DFT results

According to PET-OMat-S (machine-learned potential), hexagonal AlHf [P6̄m2] (uniaxial strain ε = -1% along [11̄00]) has a volume of 19.6 Å³/atom.
At the PBE level, rhombohedral HgMnSe₂ [R3m] (remark: not the ground state; doubtful) shows a density of states within about 0.2 eV of the Fermi level of 0.036 states/eV per atom and a spin polarisation near the Fermi level of 45.14 %.
At the vdW-DF2 level, orthorhombic ordered Cd₀.₂₅Zn₀.₇₅O [Amm2] (biaxially strained by +1% in the (001) plane, cell otherwise fixed) shows a calculated band gap of 0.35 eV. Experiment gives Cd0.25Zn0.75O (alloy, P63mc) a band gap of 2.46 eV (film, near-band-edge luminescence).
According to PET-OMat-S (machine-learned potential), Nb2TaVO8 [Cmm2] (remark: not the ground state) has a lowest optical phonon at the zone centre (negative if imaginary) of 86.65 cm⁻¹.
At the r2SCAN level, cubic germanium (Ge) [Ia3̄] shows a density of states within about 0.2 eV of the Fermi level of 0.170 states/eV per atom.
At the MACE-MPA-0 (machine-learned potential) level, Co2HfSi2 [I4/mmm] (-4.5% biaxial strain in the (001) plane) shows an energy relative to the unstrained cell of 49.44 meV/atom and a mean in-plane stress, positive in tension of -13.65 GPa.
According to LDA, rhombohedral Cu₂IrReN₆ [R3̄] (16 GPa) has a volume of 9.4 Å³/atom.
According to PBE+U, orthorhombic EuCs₂As₅ [Cmc2₁] has a lattice constant a of 8.300 Å, a lattice constant b of 10.71 Å and a lattice constant c of 12.26 Å.